trigonal CuAlTe2 in P-3m1, no. 164
functional: PBEsol
density of states within about 0.4 eV of the Fermi level: 0.300 states/eV per atom

Hf2ZrTi2S10 in C2, sheet, 2 layers
functional: rev-vdW-DF2
electron affinity: 5.84 eV

tetragonal CuRh2Se4 in I41/amd, no. 141, neutral V(Cu), 28-atom cell, from the pure elements
functional: SevenNet-0 (machine-learned potential)
defect formation energy: 0.34 eV

trigonal NbSi2C3 in P3m1, no. 156, Y(Nb), 11.1% Y
functional: PBEsol
lattice constant a: 3.163 Å
lattice constant c: 8.095 Å
mean distance from the doped site to its 4 nearest neighbours: 2.266 Å
change in volume per atom: 1.196 %

YIn3, (111) film, about 10 Å thick, with Tl for the outermost In
functional: PBEsol
mean distance to the nearest neighbour: 3.173 Å
height between the outermost atoms: 8.409 Å
distance from a replaced site to the nearest atom of the rest of the film: 3.234 Å

Sn2GeSeTe2 in P21/m
functional: HSE06@PBE
remark: doubtful: the step to a band edge, which was taken from another method's bands, may not hold here
theoretical smallest direct gap: 0.395 eV

rhombohedral CoCu5S8 in R-3m, no. 166
functional: PBEsol
volume: 15.6 Å³/atom

monoclinic ordered In0.4Ga0.6As in C2, no. 5, (1 0 0) surface, 9.2 Å film
functional: PBEsol
ionization energy: 4.69 eV

FeNbSe4 in P-6m2, Co substituting for Fe, 1 in 4
functional: SevenNet-l3i5 (machine-learned potential)
remark: doubtful: it includes the strain energy of another functional's geometry
substitution energy: 0.03 eV

tetragonal CeCu2SiGe in I4mm, no. 107
functional: PBE
net moment: 0.09 μB/atom

orthorhombic GeS in Pnma, no. 62, sheet, 1 layer
functional: PBE0@PBE
theoretical smallest direct gap: 3.196 eV
experiment: bulk GeS (Pnma): smallest direct gap 1.6 eV (single crystal, room-temperature absorption)

AlIn2GaSe4, sheet
functional: AM05
remark: doubtful: it includes the strain energy of another functional's geometry
energy of mixing from In3GaSe4 and Al3GaSe4 as such sheets: -3.759 meV/atom